Calculated properties

With DD-RSH-CAM, we obtain for Ga3Ca3Si2SbO14 [P321, trigonal] (+3% biaxial strain parallel to (0001), zero out-of-plane strain) a calculated electronic band gap of 6.95 eV.

Calculations on CdBeSe2 [I-42d, tetragonal] with DFT (LDA) yield a formation energy of -0.66 eV atom⁻¹.

With DFT-PBEsol, we obtain for Cu3Si [Fm-3m] a volume of 11.6 Å3/atom.

Calculations on delta′-Ti2N (under biaxial strain of +2.25% in the (110) plane) with DFT-PBEsol yield a volume of 12.7 Å3/atom. When unstrained Ti2N (I41/amd) is measured, the volume is 12.58 Å³/atom (diffraction).

Calculations on C6H22Br4N2Sn [P-1, triclinic] (with the lattice vectors of C6H22Cl4N2Sn) with r2SCAN+D3(BJ) (remark: doubtful) yield a mean distance between the Br site and its first-shell neighbors of 2.239 Å.

Calculations on ordered Hf0.8Zr0.2S1.2Se0.8 [P3m1, trigonal] (at 2 GPa) with rev-vdW-DF2 yield a harmonic mean of the directional hole effective masses of 0.301 m_e.

Calculations on As2O5 [C2/c, monoclinic] with DFT-PBEsol yield a volume of 11.5 Å3/atom. In experiments on As2O5 (P212121), the volume is 12.07 Å³/atom (diffraction).

Calculations on GaVF3 [Pm-3m, cubic] with SevenNet-l3i5 (machine-learned potential) yield a volume of 15.2 Å3/atom.

With vdW-DF, we obtain for GaTi3C [Pm-3m, cubic] a N(E) within ~0.2 eV of EF of 0.682 states/eV per atom.

With DFT-PBEsol, we obtain for WCrB8 [Pmn2_1, orthorhombic] (at 12 GPa) a calculated electronic band gap of 0.00 eV.

With DFT-HSE06, we obtain for ordered Cs0.5Rb1.5Cd2OS2 [P1, triclinic] (with the lattice vectors of CsRb3Cd4O2Se4) a calculated lowest direct bandgap of 2.646 eV.

With DFT-PBEsol, we obtain for Cs2ZnI4 [P21/m] (on the lattice of Cs2CdI4) a bulk modulus B0 of 5 GPa.

Calculations on HfSrN2O8 [P-3, trigonal] with HSE06+BSE yield a lowest direct exciton binding energy of 1.232 eV, a lowest dipole-allowed exciton energy of 4.911 eV and a 589 nm refractive index with excitonic contributions included of 1.914.

Calculations on GaAgS2 [P3m1, trigonal] (uniaxial [11-20] strain of +3%, laterally clamped) with HISS yield a calculated lowest direct bandgap of 2.130 eV and a harmonic mean of the directional hole effective masses of 0.562 m_e. In experiments on unstrained GaAgS2 (I-42d), the band gap is 2.62 eV (298 K).

Calculations on ZnCu2SiS4 [Pc, monoclinic] (-4.5% biaxial strain parallel to (001), zero out-of-plane strain) with MACE-MPA-0 (machine-learned potential) yield a total energy per atom referenced to zero strain of 47.01 meV per atom and a direction-averaged in-plane stress σip (positive for tension) of -10.10 GPa.

Calculations on Sc3LuLi4Te8 [C2/m, monoclinic] with PET-OMat-S (machine-learned potential) yield a G_Hill of 26.73 GPa, a Young's modulus (Voigt–Reuss–Hill average) of 66.14 GPa, a Hill-averaged Poisson ratio of 0.237, a longitudinal wave speed cL in a polycrystal of 3.805 km s⁻¹, a vt (polycrystal) of 2.233 km s⁻¹ and a Debye temperature from elastic constants of 247.8 K.